Simulation summary

formula; symmetry; experimental value; functional; remark; result
SrYNi2As2; P-3m1; -; DFT-r2SCAN; -; "ε2 at 3 eV excluding the intraband (Drude) term 5.2; ε2 at 5 eV excluding the intraband (Drude) term 6.7"
rhombohedral GaIn12Mg7; R-3, #148; -; DFT-r2SCAN; -; "closest Mg–In contact distance 2.94 Å; closest Mg–Ga contact distance 2.96 Å"
hexagonal Ni6Ge2Sb; P-62m, #189; -; DFT-r2SCAN; -; "abs. cross section per particle volume (small sphere in water, 400–700 nm) 20 μm²/μm³; abs. cross section per particle volume (small sphere in water, 700–1350 nm) 5.0 μm²/μm³"
trigonal TaSeS; P-3m1, #164; -; r²SCAN+rVV10; -; "ħω_p (intraband, unscreened) 2.02 eV; lowest principal unscreened plasma frequency 0.81 eV; lowest plasmon frequency 0.71 eV; transparency bandwidth above the plasmon resonance 0.54 eV; opaque-surface solar absorptance α_sol 70 %; visible transmittance T_vis at a film thickness of 10 nm 56 %"
tetragonal Hg2AgYF8; I422, #97; -; DFT-HSE06; -; calculated band-gap energy 2.52 eV
orthorhombic CdKPO4; Cmcm, #63; -; DFT-r2SCAN; -; "EFG Vzz (K) 2.37 ×10²¹ V/m²; EFG asymmetry parameter η at the K site 0.37; magnitude of CQ(K) 3.46 MHz; max. NQR freq. (K) 1.77 MHz; EFG Vzz (Cd) -13.4 ×10²¹ V/m²; EFG asymmetry parameter η at the Cd site 0.41"
tetragonal Sn4InMg3Sr2; P-4m2, #115; -; DFT-r2SCAN; -; "Drude plasma frequency 4.30 eV; square root of the mean-square Fermi velocity 10.3 ×10⁵ m/s; ρ·λ 31.6 ×10⁻¹⁶ Ω m²; ωp,min 0.51 eV; maximum Drude plasma frequency 5.25 eV; product of bulk resistivity and mean free path (ρ0λ) along the optimal axis 21.3 ×10⁻¹⁶ Ω m²"
monoclinic Ga8IrRh2; C2/m, #12; -; DFT-r2SCAN; -; "closest Ir–Ga contact distance 2.48 Å; dNN(Ga–Ga) 2.54 Å; closest Rh–Ga contact distance 2.60 Å"
Sr6La3Cu3Ti3O20; Cm; -; DFT-r2SCAN; -; "electron occupation of the 3d subshell per titanium atom 2.0; centre of gravity of the occupied Ti 3d states with respect to the top of the valence band -4.24 eV; electron occupation of the 2p subshell per oxygen atom 5.0; centre of gravity of the occupied O 2p states with respect to the top of the valence band -2.95 eV"
monoclinic BaSb2S4; Cc, #9; -; r²SCAN+rVV10; -; "hole effective mass at 4° from the a axis 1.1 m_0; hole effective mass along [010] 1.6 m_0; hole eff. mass (4° from ab-plane normal) 2.8 m_0"
MoFeP; Pnma; -; DFT-r2SCAN; -; "EFG Vzz (Mo) -6.86 ×10²¹ V/m²; EFG asymmetry parameter η at the Mo site 0.21; magnitude of CQ(Mo) 3.65 MHz; max. NQR freq. (Mo) 1.08 MHz; EFG Vzz (Fe) 0.98 ×10²¹ V/m²; EFG asymmetry parameter η at the Fe site 0.12"
monoclinic SrPtP2O8; C2/c, #15; -; DFT-r2SCAN; -; "average atomic basin volume of strontium from Bader analysis 17.5 Å³; average atomic basin volume of platinum from Bader analysis 12.1 Å³; average atomic basin volume of phosphorus from Bader analysis 2.9 Å³; average atomic basin volume of oxygen from Bader analysis 14.7 Å³"
tetragonal PtIrYGe2; P4/nmm, #129; -; DFT-r2SCAN; -; bulk elastic modulus 160 GPa
Rb3Tl3PtO8; R-3m; -; DFT-r2SCAN; -; calculated lowest direct bandgap including spin-orbit interaction 1.34 eV
trigonal FrSbAs2O8; P-3, #147; -; r²SCAN + SOC; -; "SOC-induced valence-band spin splitting 0.00 meV; k-linear spin-splitting coefficient of the valence band 0.00 eV Å; spin splitting ΔCB 0.00 meV; conduction band spin splitting parameter αc 0.00 eV Å"
tetragonal Bi2Ba4N; I4/mmm, #139; -; r²SCAN+rVV10; -; "EFG Vzz (Bi) -10.2 ×10²¹ V/m²; EFG asymmetry parameter η at the Bi site 0.00; magnitude of CQ(Bi) 105 MHz; max. NQR freq. (Bi) 17.4 MHz; EFG Vzz (N) -0.51 ×10²¹ V/m²; EFG asymmetry parameter η at the N site 0.00"
tetragonal Rh4CaSr2As3; P-4m2, #115; -; DFT-r2SCAN; -; "abs. cross section per particle volume (small sphere in water, 400–700 nm) 17 μm²/μm³; abs. cross section per particle volume (small sphere in water, 700–1350 nm) 6.7 μm²/μm³"
CsSbO3; R-3; -; r²SCAN+rVV10; -; "average QTAIM charge of Cs 0.87 e; average QTAIM charge of Sb 3.00 e; average QTAIM charge of O -1.29 e"
WB2; Pmmn; "WB2 (P63/mmc): bulk modulus 349 GPa (powder, ultrasonic); WB2 (hexagonal): density 12.75 g/cm³"; DFT-r2SCAN; -; "elastic shear modulus 253 GPa; tensile modulus 600 GPa; Poisson's ratio 0.19; D_calc 11.9 g/cm^3; bulk modulus (K) 318 GPa; elastic anisotropy (universal index) 0.44"
Ba2NiTe2F2; P-4m2; -; DFT-r2SCAN; -; "closest Ni–Te contact distance 2.52 Å; closest Ba–F contact distance 2.67 Å"
tetragonal Sc2AsO2; I4/mmm, #139; -; DFT-r2SCAN; -; "spectral reflectance R(λ) at 450 nm 22 %; spectral reflectance R(λ) at 550 nm 11 %; spectral reflectance R(λ) at 633 nm 61 %; spectral reflectance R(λ) at 650 nm 63 %"
CsCl-type SmCd; Pm-3m; -; DFT-r2SCAN; -; "abs. cross section per particle volume (small sphere in water, 400–700 nm) 18 μm²/μm³; abs. cross section per particle volume (small sphere in water, 700–1350 nm) 6.1 μm²/μm³"
orthorhombic GaNi4Sc; Cmmm, #65; -; DFT-r2SCAN; -; "elastic constant C11 265 GPa; elastic constant C12 117 GPa; elastic constant C13 106 GPa; elastic constant C22 281 GPa; elastic constant C23 99.8 GPa; elastic constant C33 323 GPa"
monoclinic NbGaO4; C2/m, #12; -; DFT-r2SCAN; -; "elastic constant C44 56.0 GPa; elastic constant C55 57.7 GPa; elastic constant C66 58.2 GPa; elastic constant C15 -2.8 GPa; elastic constant C25 -9.1 GPa; elastic constant C35 3.4 GPa"
Mg2ZrCo9; R-3m; -; DFT-r2SCAN; -; "spontaneous magnetization 1.03 T; degree of spin polarisation at the Fermi energy -56 %"
orthorhombic NiSc2Y; Pnma, #62; -; DFT-r2SCAN; -; "average QTAIM charge of Y 1.14 e; average QTAIM charge of Sc 0.80 e; average QTAIM charge of Ni -2.74 e"
monoclinic MoMgEu2O6; C2/m, #12; -; DFT-r2SCAN; -; E_form -2.93 eV/atom
NiAuIn2; P-3m1; -; DFT-r2SCAN; metallic, and in good metals electrons carry most of the heat; "bulk-to-shear modulus ratio 3.55; longitudinal wave velocity 3.63 km s⁻¹; vt 1.64 km s⁻¹; average sound velocity 1.85 km s⁻¹; Debye temperature 205 K; theoretical minimum κL 0.53 W m⁻¹ K⁻¹"
MgCO3·3H2O nesquehonite; -; -; r²SCAN+rVV10; -; energy separation between the two highest valence bands 0.00 eV
orthorhombic Ag2CeSrF8; Pmmm, #47; -; DFT-r2SCAN; -; electron effective mass 21.00 m_0
monoclinic ZnY6S5; C2/m, #12; -; DFT-r2SCAN; -; "electron occupation of the 4d subshell per yttrium atom 2.2; electron occupation of the 3d subshell per zinc atom 9.9; Zn 3d-band center vs. EF (occupied states) -7.38 eV; electron occupation of the 3p subshell per sulfur atom 4.7; S 3p-band center vs. EF (occupied states) -5.25 eV"
rhombohedral SnTiSe2; R-3m, #166; -; DFT-r2SCAN; -; "elastic shear modulus 20.3 GPa; tensile modulus 53.3 GPa; Poisson's ratio 0.31; D_calc 5.57 g/cm^3; bulk modulus (K) 46.1 GPa; elastic anisotropy (universal index) 4.0"